Computed values

DFT-r2SCAN run on NaLuMg(CN2)F4 [Pnma] finished: formation energy = -2.60 eV per atom
DFT-r2SCAN run on SnPO3F [Cc] finished: electronic permittivity by r2SCAN = 2.72
DFT-r2SCAN run on MgCoSi [P4/nmm] finished: resistivity at 300 K of a square wire 8 nm wide in r2SCAN = 26.1 μΩ cm
DFT-r2SCAN run on Li4H3 [R-3m] finished: least plasma energy over polarisations = 1.22 eV, share of sunlight that a flat surface absorbs = 62 %, plasmonic quality −ε1/ε2 at 633 nm = 0.00, reflectance at 633 nm = 9 %, transmittance of daylight through a film 10 nm thick = 88 %
DFT-r2SCAN run on MgPtGe [Pnma], nonmagnetic calculation finished: formation energy = -0.65 eV per atom
DFT-r2SCAN run on MoZn9 [P-3m1] finished: theoretical band gap = 0.00 eV
r2SCAN+rVV10 run on rubidium difluoroiodate [Pca21] finished: density = 4.35 g/cm³, energy above competing phases = 5 meV/atom, cohesive energy = 3.22 eV/atom
DFT-r2SCAN run on GaNbO3 [R-3] finished: volume = 16.6 Å³ per atom
r2SCAN+rVV10 with independent particles and HSE06's gap, where absorption reaches 1 per μm run on sodium tetrathiovanadate [I-43m] finished: photon energy at which absorption reaches 1 per μm = 1.95 eV
r2SCAN, of the electrons alone run on KNaAg2Cl4 [P4/mmm] finished: refractive index = 1.833, birefringence = 0.008
r2SCAN+rVV10 run on CaHf2Se4 [P2/m] finished: width of the clear window above the lowest plasmon = 0.22 eV, width of the hyperbolic range of photon energy = 0.92 eV, chroma C* = 17, lightness L* = 55, redness a* = -3, yellowness b* = -17
DFT-r2SCAN run on barium metaphosphate [Pna21] finished: volume = 14.1 Å³ per atom; vs lab value: BaP2O6 (P212121): volume = 13.95 Å³/atom (293 K, diffraction)
DFT-r2SCAN run on CaBi2Br2 [P-3m1] finished: volume = 38.2 Å³ per atom
r2SCAN+rVV10 run on BaCdPb [P63/mmc] finished: theoretical band gap = 0.00 eV
DFT-r2SCAN run on Ba2TlBi [Cmcm], nonmagnetic calculation finished: formation energy = -0.74 eV per atom
r2SCANh run on K2HfAs2O6 [R-3m] finished: volume = 15.5 Å³ per atom
r2SCAN+rVV10 run on Nb10O23I4 [Cmm2] finished: density = 4.98 g/cm³, energy above competing phases = 35 meV/atom, cohesive energy = 6.35 eV/atom
r2SCAN+rVV10 run on K3BP2 [P21/c] finished: formation energy = -0.53 eV per atom
r2SCAN+rVV10 run on NbO2(ClO2) [P21] finished: volume = 14.3 Å³ per atom
r2SCAN+rVV10, from the optical spectrum run on NaSc4Se5 [R-3m] finished: plasma energy of the free electrons = 2.59 eV
DFT-r2SCAN run on Y2CF [P-3m1] finished: formation energy = -1.83 eV per atom
r2SCAN+rVV10 run on defect chalcopyrite mercury gallium telluride finished: static dielectric constant = 13.8
DFT-r2SCAN run on Hf3Zr3ReBi2 [P-62m] finished: volume = 22.5 Å³ per atom
DFT-PBEsol run on Mg3Tl [Fm-3m] finished: magnetic moment = 0.00 μB per atom
DFT-r2SCAN run on TiWB2O8 [I-4] finished: formation energy = -2.42 eV per atom
DFT-r2SCAN run on LiMgIr2 [Imm2] finished: theoretical band gap = 0.00 eV
DFT-r2SCAN run on TlBe2(BO3)F2 [R32] finished: density = 4.74 g/cm³, energy above competing phases = -26 meV/atom, cohesive energy = 5.69 eV/atom
DFT-r2SCAN run on TaCuB4 [P6/mmm] finished: volume = 9.1 Å³ per atom
DFT-r2SCAN run on Ce5Sm2O13 [R3m] finished: formation energy = -3.68 eV per atom
DFT-r2SCAN run on LaCl3 [Pm-3m] finished: electronic permittivity = 3.84; vs lab value: LaCl3 (hexagonal, P63/m): electronic permittivity = 3.71 (single crystal, along c, IR reststrahlen reflection fit)
DFT-r2SCAN run on K3Sm(BO3)2 [Pnma] finished: volume = 14.9 Å³ per atom
DFT (LDA) run on RbCd2 [Imma] finished: magnetic moment = 0.00 μB per atom